Computed values

When the Ta-W compound TaW₂ (space group Fd3̄m) is calculated with DFT (PBEsol), the DOS near E_F (about ±0.2 eV) is 0.921 states/eV per atom, the VRH shear modulus G is 87.78 GPa, the polycrystalline Young's modulus (Hill) is 237.8 GPa, the single-crystal elastic constant C11 is 361.7 GPa, the single-crystal elastic constant C12 is 228.3 GPa and the single-crystal elastic constant C44 is 105.5 GPa.
We ran rSCAN on SrCd₆As₂ (strontium cadmium arsenide) (space group P4/mmm) (at 3 GPa) (remark: doubtful) and found that its DOS near E_F (about ±0.2 eV) is 0.373 states/eV per atom.
When the Co-Ta-Al compound Co₂TaAl (space group P4/mmm) (on the lattice of Ti2TaAl) is calculated with rSCAN, the DOS near E_F (about ±0.2 eV) is 0.372 states/eV per atom, the average v_F is 3.946 10⁵ m/s, the spin polarization near the Fermi level is 46.14 % and the maximum local spin moment is 1.409 μB. In experiments on unstrained Co2TaAl (Fm-3m), the ordered moment is 0.75 μB (for Co).
We ran DFT (PBEsol) on TiVMo2N2 (space group Amm2) and found that its DOS near E_F (about ±0.2 eV) is 0.625 states/eV per atom.
When the Ta-Fe-Co compound TaFeCo₄ (space group F4̄3m) (on the lattice of HfFeCo4) is calculated with HISS, the DOS near E_F (about ±0.2 eV) is 0.268 states/eV per atom, the spin polarization near the Fermi level is 9.33 % and the maximum local spin moment is 3.390 μB.
When K₂TaBr₆ (potassium tantalum bromide) (space group Fm3̄m) (+0.75% biaxial strain in the (001) plane) is calculated with r2SCAN meta-GGA, the DOS near E_F (about ±0.2 eV) is 0.987 states/eV per atom, the E(ε) − E(0) is 0.202 meV atom⁻¹ and the mean biaxial stress (tension positive) is 0.141 GPa.
We ran HSE06 hybrid DFT on Mg2RhAl (space group P63/mmc) and found that its DOS near E_F (about ±0.2 eV) is 0.471 states/eV per atom.
We ran DFT (PBEsol) on LaNi₂Ge (lanthanum nickel germanide) (space group Cmcm) (-1.6% biaxial strain in the (001) plane) and found that its DOS near E_F (about ±0.2 eV) is 0.774 states/eV per atom, its E(ε) − E(0) is 3.795 meV atom⁻¹ and its mean biaxial stress (tension positive) is -2.247 GPa.
When TiRhCo2 (space group P4/mmm) is calculated with LAK (remark: doubtful: a missing or small moment may come from starting with too little spin, or none), the DOS near E_F (about ±0.2 eV) is 0.883 states/eV per atom and the average v_F is 3.205 10⁵ m/s.
We ran PBEsol+SOC on YTiBr₆ (yttrium titanium bromide) (space group Fm3̄m) and found that its DOS near E_F (about ±0.2 eV) is 0.697 states/eV per atom, its maximum local spin moment is 0.858 μB and its largest absolute orbital contribution to an atom's magnetic moment is 0.066 μB.
We ran HSE12s on the Ti-Rh compound TiRh (space group P4/mmm) (-1.5% uniaxial strain along [001]) (remark: doubtful: the average over energy may be far from the value at the Fermi level itself, and can even change the other way) and found that its DOS near E_F (about ±0.2 eV) is 0.800 states/eV per atom.
We ran DFT (PBEsol) on Ba2Fe2O5 (space group P4/mmm) (remark: not the ground state) and found that its DOS near E_F (about ±0.2 eV) is 0.418 states/eV per atom, its spin polarization near the Fermi level is -13.01 % and its maximum local spin moment is 2.840 μB. When BaFeO2.5 (monoclinic vacancy-ordered perovskite, P21/c) is measured, the ordered moment is 4.2 μB (for Fe, 300 K, neutron powder diffraction).